We ran DFT (r2SCAN) on Al6Fe2Pd3 in P-3m1, trigonal and found that its max. atomic moment is 1.93 μ_B, its net magnetization is 0.00 T, its modulus of the electron spin polarization P(E_F) is 0.00 % and its energy change from FM to the most stable non-FM ordering is -76 meV per magnetic atom.
We ran r²SCAN+U on Mg4O5V in C2/c, monoclinic and found that its max. atomic moment is 2.20 μ_B, its net magnetization is 0.00 T and its energy change from FM to the most stable non-FM ordering is -146 meV per magnetic atom.
When BaCoLaO6Ru in P-1, triclinic is calculated with r²SCAN+U, the max. atomic moment is 2.66 μ_B, the net magnetization is 0.00 T and the energy change from FM to the most stable non-FM ordering is -26 meV per magnetic atom.
When MnCoRhSb in F-43m is calculated with DFT (r2SCAN), the max. atomic moment is 3.88 μ_B, the net magnetization is 1.19 T, the modulus of the electron spin polarization P(E_F) is 100 % and the energy change from FM to the most stable non-FM ordering is 190 meV per magnetic atom. Experimentally, MnCoRhSb (alloy, F-43m) has a saturation moment per atom of 1.375 μB (5 K, SQUID magnetometry).
When Cu3Ru2 in Immm, orthorhombic is calculated with DFT (r2SCAN) (remark: the magnetic order is undecided), the max. atomic moment is 0.90 μ_B, the net magnetization is 0.39 T, the modulus of the electron spin polarization P(E_F) is 8 % and the energy change from FM to the most stable non-FM ordering is 2 meV per magnetic atom.
When CCrMoTa in P4/nmm, tetragonal is calculated with DFT (r2SCAN), the max. atomic moment is 2.96 μ_B, the net magnetization is 0.00 T and the modulus of the electron spin polarization P(E_F) is 0.00 %.
When BiKO6ReTi in R3m, rhombohedral is calculated with hybrid DFT (HSE06), the max. atomic moment is 1.40 μ_B, the net magnetization is 0.00 T and the energy change from FM to the most stable non-FM ordering is -70 meV per magnetic atom.
We ran DFT (r2SCAN) on O4RuZr in P21/c, monoclinic and found that its max. atomic moment is 1.05 μ_B, its net magnetization is 0.00 T and its energy change from FM to the most stable non-FM ordering is -117 meV per magnetic atom.
When Cr6Pt in C2/m, monoclinic is calculated with DFT (r2SCAN), the max. atomic moment is 3.08 μ_B, the net magnetization is 0.00 T and the modulus of the electron spin polarization P(E_F) is 0.00 %.
We ran DFT (r2SCAN) on La12SnV6 in R-3, rhombohedral and found that its max. atomic moment is 2.43 μ_B, its net magnetization is 0.00 T, its modulus of the electron spin polarization P(E_F) is 0.00 % and its energy change from FM to the most stable non-FM ordering is -194 meV per magnetic atom.
We ran DFT (r2SCAN) on Co15CrSc8 in R-3m, rhombohedral and found that its max. atomic moment is 2.52 μ_B, its net magnetization is 0.68 T, its modulus of the electron spin polarization P(E_F) is 52 % and its energy change from FM to the most stable non-FM ordering is 33 meV per magnetic atom.
We ran DFT (r2SCAN) on Mn23W6 in R-3m, rhombohedral and found that its max. atomic moment is 3.15 μ_B, its net magnetization is 0.16 T and its modulus of the electron spin polarization P(E_F) is 5 %.
When Fe3GaO6 in C2/c, monoclinic is calculated with hybrid DFT (HSE06), the max. atomic moment is 4.04 μ_B, the net magnetization is 0.27 T and the energy change from FM to the most stable non-FM ordering is -123 meV per magnetic atom.
When AlCu5FeO13Rh5 in P3m1, trigonal is calculated with r²SCAN+U, the max. atomic moment is 4.01 μ_B and the energy change from FM to the most stable non-FM ordering is -9 meV per magnetic atom.
When Cr3MnSnV in P3m1, trigonal is calculated with DFT (r2SCAN), the max. atomic moment is 3.61 μ_B, the net magnetization is 0.26 T and the modulus of the electron spin polarization P(E_F) is 2 %.
We ran r²SCAN+U on Cu2La3O7 in Cmcm, orthorhombic and found that its max. atomic moment is 0.72 μ_B, its net magnetization is 0.00 T and its energy change from FM to the most stable non-FM ordering is -216 meV per magnetic atom.
When Te5VY2 in C2, monoclinic is calculated with r²SCAN+rVV10 (remark: the magnetic order is undecided), the max. atomic moment is 2.53 μ_B and the net magnetization is 0.14 T.
We ran r²SCAN+rVV10 on Bi2NiTcO6 in R3 and found that its max. atomic moment is 1.59 μ_B, its net magnetization is 0.09 T and its energy change from FM to the most stable non-FM ordering is -69 meV per magnetic atom.
We ran DFT (r2SCAN) on GeO5Ru2 in Cmc21, orthorhombic and found that its max. atomic moment is 0.99 μ_B, its net magnetization is 0.04 T and its modulus of the electron spin polarization P(E_F) is 11 %.
We ran r²SCAN+U on F3HMg4MnO17P4V3 in P1, triclinic (remark: the magnetic order is undecided) and found that its max. atomic moment is 4.17 μ_B, its net magnetization is 0.06 T and its energy change from FM to the most stable non-FM ordering is -48 meV per magnetic atom.
We ran DFT (r2SCAN) on BBiCrPTe6 in P1, triclinic (remark: the magnetic order is undecided) and found that its max. atomic moment is 3.11 μ_B, its net magnetization is 0.11 T and its energy change from FM to the most stable non-FM ordering is 0.0 meV per magnetic atom.
We ran DFT (r2SCAN) on CuFeMnO3 in P21/m, monoclinic and found that its max. atomic moment is 3.90 μ_B, its net magnetization is 0.00 T and its energy change from FM to the most stable non-FM ordering is -164 meV per magnetic atom.
We ran DFT (r2SCAN) on LaF in F-43m and found that its max. atomic moment is 0.10 μ_B and its net magnetization is 0.00 T.
When NbO5SiV in C2/c, monoclinic is calculated with r²SCAN+U, the max. atomic moment is 2.12 μ_B, the net magnetization is 0.24 T and the energy change from FM to the most stable non-FM ordering is 10 meV per magnetic atom.